Calculated properties

compound; symmetry; system; theory; remark; average volume per atom [A^3/atom]; experiment
KLaTi2O6; I-42m, #121; -; BLYP; -; 12.6; -
tetragonal rutile SnO2; -; (001) in-plane biaxial strain of +2%; PBE+D3(BJ); -; 12.6; unstrained SnO2 (P42/mnm): volume 11.97 Å³/atom (diffraction)
NaLaTi2O6; I-42m, #121; at p = 4 GPa; MACE-MPA-0 (machine-learned potential); -; 11.5; -
PtAl4; Ccce, #68; -; GGA-PBEsol; -; 17.5; -
TaWSi4; C2/m; -1.5% uniaxial strain along [100]; GGA-PBE; -; 14.1; -
Sr2RuSnO6; I4/m, #87; -0.75% uniaxial strain parallel to [110]; MACE-MPA-0 (machine-learned potential); not the ground state; 13.2; -
HfCoGa; P-62m; -4.5% biaxial strain in the (10-10) plane; SevenNet-l3i5 (machine-learned potential); -; 14.9; -
infinite-layer SrFeO2; -; FM ordering; optB88-vdW; -; 13.4; SrFeO2 (P4/mmm): volume 13.84 Å³/atom (diffraction)